When unstrained ZnTe (F-43m) is measured, the volume is 28.22 Å³/atom (diffraction). Within CHGNet 0.3.0+D3(BJ) (machine-learned potential), sphalerite zinc telluride (+2.4% uniaxial strain parallel to [110]) is found to have an average volume per atom of 28 A^3/atom.